[r2SCAN meta-GGA] CsCl-type RuTi: θD^el = 508.4 K
[DFT (PBEsol)] Ge3Si in P-4m2: θD^el = 397.6 K
[DFT (PBEsol)] alpha-Ti in P63/mmc: θD^el = 402.1 K [experiment: Debye temperature 420 K (hcp, determined near 4 K)]
[r2SCAN+D4] In2PAs in R-3m: θD^el = 282.2 K
[DFT (PBEsol)] MgZn2S2Te in P3m1: θD^el = 281.9 K
[DFT-LDA] potassium scandium telluride (KScTe2) in R-3m: θD^el = 234.7 K
[DFT (PBEsol)] RuIrGeSi in P4mm: θD^el = 320.7 K
[optB86b-vdW] NbIr in P4/mmm: θD^el = 366.5 K
[DFT (PBEsol)] tetragonal PbTiO3 in P4mm, -2% biaxial strain in the (001) plane: θD^el = 324.8 K [experiment: unstrained PbTiO3 (P4mm): Debye temperature 337 K (polycrystal, calorimetric, specific heat)]
[DFT (PBEsol)] Ni2Si in I4/mmm: θD^el = 397.7 K
[PET-OMAD-S (machine-learned potential)] Sc4S3N in Pm-3m: θD^el = 587.5 K
[DFT (PBEsol)] ordered Sn0.5Ge0.5O2 in Cmmm: θD^el = 600.4 K
[r2SCAN meta-GGA] TiAgAl2 in P-6m2: θD^el = 461.2 K
[DFT (PBEsol)] YScAlN3 in P3m1, -3% biaxial strain in the (0001) plane: θD^el = 793.6 K
[DFT (PBEsol)] hcp Pb in P63/mmc: θD^el = 107.4 K [experiment: Pb (phase not stated): Debye temperature 105 K (low temperature limit)]
[DFT (PBEsol)] hcp Tc in P63/mmc: θD^el = 502.0 K [experiment: Debye temperature 411 K (A3)]
[DFT (PBEsol)] scandium tantalum oxide (ScTaO4) in I-4m2: θD^el = 428.6 K
[PET-OMAD-S (machine-learned potential)] Li5Mg3 intermetallic in Cmmm: θD^el = 394.4 K
[DFT (PBEsol)] wurtzite CdS in P63mc, at p = 3 GPa: θD^el = 199.4 K [experiment: CdS (P63mc) at ambient pressure: Debye temperature 215 K (from elastic constants, low-temperature limit, T = 0)]
[DFT (PBEsol)] ordered Nb0.5Ta0.5 in Pm-3m: θD^el = 258.0 K [experiment: Nb0.5Ta0.5 (alloy, Im-3m): Debye temperature 261 K]
[DFT (PBE)] hcp Mg: θD^el = 412.5 K [experiment: Debye temperature 400 K (hcp)]
[DFT (PBEsol)] L10 PtZn in P4/mmm: θD^el = 303.8 K
[DFT (PBEsol)] ordered Sn0.25Si0.75 in P3m1, biaxial ε∥ = +2%, (0001) plane: θD^el = 390.0 K
[DFT (PBEsol)] wurtzite ZnS in P63mc: θD^el = 352.4 K [experiment: ZnS (cubic, F-43m): Debye temperature 315 K (300 K)]